Computed values

r2SCAN predicts that GdKSiS$_{4}$ [P2$_{1}$] has a formation energy of -1.64 eV per atom. r2SCAN gives In$_{3}$Sc$_{3}$TeO$_{12}$ [R3] a formation energy of -2.50 eV per atom. r2SCAN gives CdSbO2Cl [Cmcm] a formation energy of -1.34 eV per atom. r2SCAN predicts that Re$_{2}$USiC [Cmcm] has a formation energy of -0.37 eV per atom. r2SCAN+rVV10 gives PuO2(OH)2·H2O [P1] a formation energy of -1.68 eV per atom. PBE predicts that Mg$_{3}$Tm [R$\bar{3}$m] has a formation energy of -0.03 eV per atom. PBE gives GeSi$_{2}$Se$_{4}$S$_{2}$ [Fdd2] a formation energy of -0.44 eV per atom. r2SCAN predicts that La$_{4}$Te$_{3}$I [C2/m] has a formation energy of -1.66 eV per atom. r2SCAN predicts that V2WO8 [Cm] has a formation energy of -2.35 eV per atom. r2SCAN predicts that La3NbSn5 [P63/mcm] has a formation energy of -0.67 eV per atom. r2SCAN+rVV10 predicts that Eu2CoO4 [I4/mmm] has a formation energy of -2.68 eV per atom. r2SCAN gives MoCuKS$_{4}$ [P4/n] a formation energy of -0.84 eV per atom. r2SCAN predicts that CuFeO$_{5}$As [Pnma] has a formation energy of -1.29 eV per atom. r2SCAN gives Mn4LiAsS3 [P3m1] a formation energy of -0.94 eV per atom. r2SCAN gives ZnAgAsS$_{4}$ [I$\bar{4}$] a formation energy of -0.33 eV per atom. r2SCAN+U gives RuNiBa$_{3}$SbO$_{9}$ [P$\bar{3}$m1] a formation energy of -2.25 eV per atom. PBE gives W$_{2}$Ti$_{3}$Si$_{3}$ [P6$_{3}$/mcm] a formation energy of -0.57 eV per atom. r2SCAN gives Pt$_{3}$Rb$_{2}$Te$_{4}$ [Fmmm] a formation energy of -0.71 eV per atom. r2SCAN predicts that NaSrP [P-62m] has a formation energy of -0.99 eV per atom. r2SCAN gives VLiCs$_{2}$S$_{4}$ [Fddd] a formation energy of -1.42 eV per atom. PBE gives Ir$_{3}$OsEu$_{2}$Si$_{4}$ [P$\bar{4}$m2] a formation energy of -0.89 eV per atom. r2SCAN predicts that AuCs$_{2}$I$_{7}$ [I4/mmm] has a formation energy of -0.79 eV per atom. PBE gives B2 CoZr [Pm$\bar{3}$m] a formation energy of -0.31 eV per atom. Experiment gives it a formation enthalpy of -71.6 kJ/mol (298 K, direct synthesis calorimetry). r2SCAN gives Ruddlesden–Popper Sn$_{2}$Ba$_{3}$O$_{7}$ a formation energy of -2.55 eV per atom.